DFT results

At the rigid-ion Morse (force field) level, MnGeO3 ilmenite shows an atomic volume of 10.5 Å3/atom. Experiment gives MnGeO3 (Pbca) a volume of 12.20 Å³/atom (diffraction).
At the DFT-r2SCAN level, beta-brass (CuZn) (Pm-3m) (remark: doubtful) shows an average vF of 14.06 10⁵ m/s.
At the GFN1-xTB (tight binding) level, AuCu6 (R-3m) (-0.5% uniaxial strain along [0001]) shows an atomic volume of 14.9 Å3/atom.
At the DFT-PBEsol level, cubic ordered AlAs0.5Sb0.5 (F-43m) (under biaxial strain of -1% in the (001) plane) shows an electron band mass of 0.10 m₀.
At the DFT-PBE level, tetragonal Zr5SiN8 (I-4) shows a mass per unit volume of 5.201 g/cm^3, a mean nearest-neighbor separation of 1.938 Å, a cell length a of 7.505 Å, a lattice constant c of 6.760 Å and a ⟨d⟩ from the Zr site to its 4 NNs of 2.121 Å.
According to DFT (LDA), rhombohedral ordered In0.5Ga0.5Se (R3m) (+2% biaxial strain in (0001), no Poisson relaxation) (remark: without LO-TO splitting) has a top zone-centre optical mode of 262 cm^-1.
At the DFT (LDA) level, anatase HfO2 (remark: doubtful: it includes the strain energy of another functional's geometry) shows a formation energy from the elements of -3.83 eV/atom. In experiments on HfO2 (phase not stated), the formation enthalpy is -271 kcal/mol (298 K).
According to EAM (force field), orthorhombic CoNiCu2 (Pmm2) has a lowest optical-branch frequency at the BZ center (negative for an imaginary mode) of 117.7 cm^-1.
At the rigid-ion Morse (force field) level, cubic BaZrO3 (Pm-3m) (initial space group Amm2) shows an atomic volume of 14.8 Å3/atom. When it is measured, the volume is 14.73 Å³/atom (diffraction).
At the DFT-PBE level, monoclinic NiWO4 (under uniaxial strain of +1.2% in the [100] direction) shows an atomic volume of 11.0 Å3/atom. When unstrained NiWO4 (P2/c) is measured, the volume is 10.65 Å³/atom (diffraction).
At the revPBE level, rock-salt WN shows a density of states N(E) averaged over approximately EF ± 0.2 eV of 0.612 states/eV per atom.
According to DFT-PBEsol, trigonal PbIrPAs (P3m1) (under biaxial strain of +1% in the (0001) plane) has an atomic volume of 24.1 Å3/atom.